Computed values

Compound & Symmetry & Theory & B_RPA [GPa] & measured \\
\hline
Ni2HfSb & P6_3/mmc & the RPA on the bulk modulus (on r2SCAN's orbitals) & 150.7 & - \\
La3Ga5ZrO14 & P321 & the RPA on the bulk modulus (on r2SCAN's orbitals) & 135.8 & - \\
BeSnP2 & I-42d & the RPA on the bulk modulus (on r2SCAN's orbitals) & 83.7 & - \\
Cu2AlBS4 & I-4 & the RPA on the bulk modulus (on r2SCAN's orbitals) & 98 & - \\
Ba2NF & R-3m & the RPA on the bulk modulus (on r2SCAN's orbitals) & 50.7 & - \\
ordered Hf0.5Zr2.5N2 & C2/m & the RPA on the bulk modulus (on r2SCAN's orbitals) & 200 & - \\
Ca3GaN & Pm-3m & the RPA on the bulk modulus (on r2SCAN's orbitals) & 54.3 & - \\
stannite CuZn2GaSe4 & I-42m & the RPA on the bulk modulus (on r2SCAN's orbitals) & 71.9 & - \\
Cu2B2Se3S & C2 & the RPA on the bulk modulus (on r2SCAN's orbitals) & 103.4 & - \\
Th2Ni3P4 & P-4m2 & the RPA on the bulk modulus (on r2SCAN's orbitals) & 159 & - \\
InGa2AlO6 & C2/c & the RPA on the bulk modulus (on r2SCAN's orbitals) & 185.5 & - \\
D022 TaGa3 & - & the RPA on the bulk modulus (on r2SCAN's orbitals) & 142 & - \\
TiGeSb & P4/nmm & the RPA on the bulk modulus (on r2SCAN's orbitals) & 109 & - \\
PaPt2Al & P6_3/mmc & the RPA on the bulk modulus (on r2SCAN's orbitals) & 197 & - \\
Ca2Ni3O8 & C2/m & the RPA on the bulk modulus (on r2SCAN's orbitals) & 139.7 & - \\
La2CCl & R-3m & the RPA on the bulk modulus (on r2SCAN's orbitals) & 71.1 & - \\
rhombohedral B13C2 & - & the RPA on the bulk modulus (on r2SCAN's orbitals) & 225 & bulk modulus 239 GPa (trigonal boron carbide, ordered, single crystal, 293 K, single-crystal XRD in diamond anvil cell) \\
ordered MgSe0.8S0.2 & R-3m & the RPA on the bulk modulus (on r2SCAN's orbitals) & 71.5 & - \\
YV6Sn6 & P6/mmm & the RPA on the bulk modulus (on r2SCAN's orbitals) & 125 & - \\
Ti3CS & Cmcm & the RPA on the bulk modulus (on r2SCAN's orbitals) & 167 & - \\
HfZrCN & R3m & the RPA on the bulk modulus (on r2SCAN's orbitals) & 261 & - \\
CdSeO4 & F-43m & the RPA on the bulk modulus (on r2SCAN's orbitals) & 56.2 & - \\
NbAsTe & Immm & the RPA on the bulk modulus (on r2SCAN's orbitals) & 96.2 & - \\
Cr3Si-type Ti3Pt & - & the RPA on the bulk modulus (on r2SCAN's orbitals) & 160 & - \\
CdGaAlTe4 & I-4 & the RPA on the bulk modulus (on r2SCAN's orbitals) & 33.9 & - \\
Ba5Sb2O2 & P4/mmm & the RPA on the bulk modulus (on r2SCAN's orbitals) & 42.4 & - \\
Y2CTe & P6_3/mmc & the RPA on the bulk modulus (on r2SCAN's orbitals) & 94.2 & - \\
AlHf4N3 & P6_3/mmc & the RPA on the bulk modulus (on r2SCAN's orbitals) & 207 & - \\
SrTeS3 & Pna2_1 & the RPA on the bulk modulus (on r2SCAN's orbitals) & 31 & - \\
TaRu3 & P-6m2 & the RPA on the bulk modulus (on r2SCAN's orbitals) & 276 & - \\
Mg2TiO4 & P4_322 & the RPA on the bulk modulus (on r2SCAN's orbitals) & 161 & Mg2TiO4 (cubic inverse spinel, Fd-3m): bulk modulus 148 GPa (powder, 300 K, high-pressure XRD) \\
YTh3As4 & Pm-3m & the RPA on the bulk modulus (on r2SCAN's orbitals) & 105 & - \\